Calculated properties

Experiment gives Co2B (I4/mcm) a net moment of 0.54 μB/atom (at a low temperature, by magnetometry, on a single crystal). AM05+SOC predicts that tetragonal dicobalt boride (Co₂B) (space group I4/mcm) (-0.8% isotropic strain within the (001) plane) has a magnetic moment per atom of 0.64 Bohr magnetons per atom.
In the lab, unstrained PbTiO3 (tetragonal, P4mm) shows a highest zone-centre phonon of 794 cm⁻¹ (single crystal, A1(LO3) mode, Raman). r2SCAN gives tetragonal PbTiO3 (space group P4mm) (+1% uniaxial strain along [100]) (remark: without LO-TO splitting) a highest optical phonon frequency at Γ of 733 cm⁻¹.
PET-OMat-S (machine-learned potential) predicts that cubic AuHfMnRh (space group F4̄3m) has a lowest zone-center optical phonon frequency (negative if imaginary) of 62.88 cm⁻¹.
LDA gives orthorhombic Mg₂Se₄TeZn₃ (space group Imm2) an atomic volume of 24.3 Å³ per atom.
PBEsol gives monoclinic Mg₂O₁₀TiZr₃ (space group Cm) an average high-frequency dielectric constant of 4.258 and a directionally averaged long-wavelength refractive index of 2.064.
PBEsol gives tetragonal MgP₄Si₂Zn (space group I4̄) an elastic modulus C33 of 113.2 GPa, an elastic modulus C44 of 56.17 GPa, a Poisson's ratio ν_H in the Hill approximation of 0.287, a polycrystalline longitudinal elastic wave velocity v_l of 7.007 km/s, an isotropic aggregate V_S of 3.832 km/s and a Debye temperature from elastic constants of 470.8 K.
PET-OMat-S (machine-learned potential) gives In5N4Sb (space group I-4) (remark: without LO-TO splitting) a highest optical phonon frequency at Γ of 490 cm⁻¹.
r2SCAN predicts that rhombohedral LaMg₂O₆Ta (space group R3̄) (remark: doubtful) has a hole effective mass m_h* harmonically averaged over directions of 2.713 m₀.